Computed values

When NiAs-type MgTe (P63/mmc) is calculated with r2SCAN+rVV10, the density is 4.85 g/cm³, the energy above competing phases is 23 meV/atom and the cohesive energy is 3.17 eV/atom. When MgTe (phase not stated) is measured, the cohesive energy is 571 kJ/mol (heats of formation). When MgTe (wurtzite, P63mc) is measured, the density is 3.85 g/cm³.
We ran DFT-r2SCAN on Mn2FeCo (P4mm) and found that its magnetic moment is 0.69 μB/atom.
We ran r2SCAN+U on Cd3Ni2SnO7 (R-3m) and found that its largest atomic moment is 1.50 μB, its magnetisation is 0.00 T and its lead of parallel spins over the best other order is -80 meV per magnetic atom.
When monoclinic La4Cu3MoO12 (P21/m, monoclinic) is calculated with r2SCAN+U, the density is 5.75 g/cm³ and the energy above competing phases is 16 meV/atom.
We ran DFT-r2SCAN on tetragonal MgNbFe2P2 (P4/nmm, tetragonal) and found that its magnetic moment is 0.00 μB/atom.
When Zn3O (P3) is calculated with DFT-r2SCAN, the formation energy is -0.77 eV/atom.
When Fe2AlO4 (Imma) is calculated with r2SCAN+U, the largest atomic moment is 3.99 μB, the magnetisation is 0.00 T and the lead of parallel spins over the best other order is -1 meV per magnetic atom.
When monoclinic K3SiTe3 (C2/m, monoclinic) is calculated with DFT-r2SCAN, the volume is 37.8 Å³/atom. When K3SiTe3 (C2/m) is measured, the volume is 37.13 Å³/atom (diffraction).
We ran r2SCAN+DMFT at 600 K with a fixed double counting on tetragonal CaMn4Al8 (I4/mmm, tetragonal) (double counting: fixed, kelvin: 600) and found that its magnetic ions' share of the states at the poorer edge of the gap by DMFT, taken as 0 if there is no gap or a wide band sets it is 0.00 %.
When orthorhombic V8B (Cmcm, orthorhombic) is calculated with DFT-r2SCAN, the magnetic moment is 0.00 μB/atom.
We ran DFT-r2SCAN on tetragonal Mn4NiIr (P4/mmm, tetragonal) and found that its density is 9.67 g/cm³, its energy above competing phases is 58 meV/atom, its cohesive energy is 4.40 eV/atom and its states at Fermi level is 0.42 per eV per atom.
When the (203) orthorhombic BaMgS2 surface (Pnma, orthorhombic) is calculated with r2SCAN+rVV10, the surface energy is 0.71 J/m2.
When orthorhombic LaCr3As3 (Pnma, orthorhombic) is calculated with r2SCAN+rVV10, the largest atomic moment is 3.23 μB, the magnetisation is 0.00 T, the size of the spin polarisation at Fermi level is 0.00 % and the lead of parallel spins over the best other order is -203 meV per magnetic atom.
We ran DFT-r2SCAN on monoclinic Ga2ZrO5 (P2/c, monoclinic) and found that its formation energy is -2.66 eV/atom.
When hexagonal W2AuP3 (P-6m2, hexagonal) is calculated with r2SCAN+rVV10, the calculated band gap is 0.00 eV.
We ran r2SCAN0 on orthorhombic LiSrCl3 (Cmcm, orthorhombic) and found that its volume is 22.4 Å³/atom.
We ran r2SCAN+rVV10 on monoclinic NiGaTe2 (C2/m, monoclinic) and found that its formation energy is -0.27 eV/atom.
We ran DFT-r2SCAN on tetragonal VPt (P4/mmm, tetragonal) and found that its magnetic moment is 0.00 μB/atom.
When Ti2Se5 (P21/m) is calculated with DFT-r2SCAN, the volume is 23.1 Å³/atom.
We ran r2SCAN+rVV10 on monoclinic Cu2HgBeO5 (P2, monoclinic) (remark: the magnetic order is undecided) and found that its largest atomic moment is 0.07 μB, its magnetisation is 0.01 T, its size of the spin polarisation at Fermi level is 16 % and its lead of parallel spins over the best other order is 2 meV per magnetic atom.
We ran DFT-r2SCAN on Ta13Ge2 (P42/m) (no spin) and found that its volume is 17.7 Å³/atom.
We ran DFT-r2SCAN on Ir5Bi (P21/m) and found that its volume is 17.3 Å³/atom.
We ran DFT-r2SCAN on monoclinic YGaTeO6 (P21, monoclinic) and found that its volume is 12.0 Å³/atom.
We ran DFT-r2SCAN on orthorhombic ScWP (Pnma, orthorhombic) and found that its magnetic moment is 0.00 μB/atom.